{"formula": "Sr₂RhH₅", "sg": "I4mm", "xc": "PBE", "magnetic moment per atom [μB/atom]": 0.00}
{"formula": "PrThSbS", "sg": "P6₃mc", "xc": "r2SCAN+rVV10", "remark": "4f moments left out", "magnetic moment per atom [μB/atom]": 0.00}
{"formula": "KBiO₂", "sg": "P2/c", "xc": "r2SCAN", "magnetic moment per atom [μB/atom]": 0.00}
{"formula": "Li₅TmOs₂Al₂", "sg": "R-3m", "xc": "PBE", "remark": "4f moments left out", "magnetic moment per atom [μB/atom]": 0.00}
{"formula": "KNbBr₆", "sg": "F-43m", "xc": "r2SCAN", "magnetic moment per atom [μB/atom]": 0.00}
{"formula": "GdRhO₃", "sg": "Pnma", "xc": "r2SCAN", "magnetic moment per atom [μB/atom]": 0.00}
{"formula": "Cu2MnO4", "sg": "P21", "xc": "r2SCAN", "magnetic moment per atom [μB/atom]": 0.00}
{"formula": "MgZn2-type ScFe₂", "xc": "r2SCAN", "magnetic moment per atom [μB/atom]": 1.14, "measured": "net moment = 0.967 μB/atom (at 4.2 K, by magnetometry)"}
{"formula": "CsLiNpSe2S", "sg": "Cmcm", "xc": "r2SCAN", "magnetic moment per atom [μB/atom]": 0.50}
{"formula": "Li₄SiO₄ (tetralithium silicate)", "sg": "P-43m", "xc": "r2SCAN", "magnetic moment per atom [μB/atom]": 0.00}
{"formula": "K₃VS₄ (tripotassium tetrathiovanadate)", "sg": "I-43m", "xc": "r2SCAN", "magnetic moment per atom [μB/atom]": 0.00}
{"formula": "Y2SnCl2", "sg": "P-3m1", "xc": "r2SCAN+rVV10", "magnetic moment per atom [μB/atom]": 0.00}
{"formula": "CoAuSe₂Br₄", "sg": "Fdd2", "xc": "r2SCAN+rVV10", "magnetic moment per atom [μB/atom]": 0.00}
{"formula": "K2TcCl6", "sg": "Fm-3m", "xc": "r2SCAN", "magnetic moment per atom [μB/atom]": 0.00}
{"formula": "Cs₂LiMn₃Cl₁₂", "sg": "C2/m", "xc": "r2SCAN+U+rVV10", "magnetic moment per atom [μB/atom]": 0.67}
{"formula": "PdTeBrCl", "sg": "P-1", "xc": "r2SCAN+rVV10", "magnetic moment per atom [μB/atom]": 0.00}
{"formula": "Mn3O5", "sg": "P-1", "xc": "r2SCAN", "magnetic moment per atom [μB/atom]": 0.12}
{"formula": "TaMoN₂", "sg": "P-6m2", "xc": "r2SCAN", "magnetic moment per atom [μB/atom]": 0.00}
{"formula": "MnO(OH) (manganese(III) oxide hydroxide)", "sg": "P2₁", "xc": "r2SCAN+rVV10", "magnetic moment per atom [μB/atom]": 0.00}
{"formula": "SbAsO₃", "sg": "P2₁/c", "xc": "r2SCAN", "magnetic moment per atom [μB/atom]": 0.00}
{"formula": "CuCl", "sg": "Fm-3m", "xc": "r2SCAN+rVV10", "magnetic moment per atom [μB/atom]": 0.00}
{"formula": "Cs₂Pt₃S₄", "sg": "Fmmm", "xc": "HSE06", "magnetic moment per atom [μB/atom]": 0.00}
{"formula": "K₅Na₃O₄", "sg": "Amm2", "xc": "HSE06", "magnetic moment per atom [μB/atom]": 0.00}
{"formula": "vacancy-ordered double perovskite Rb2PdCl6", "sg": "Fm-3m", "xc": "HSEsol", "magnetic moment per atom [μB/atom]": 0.00}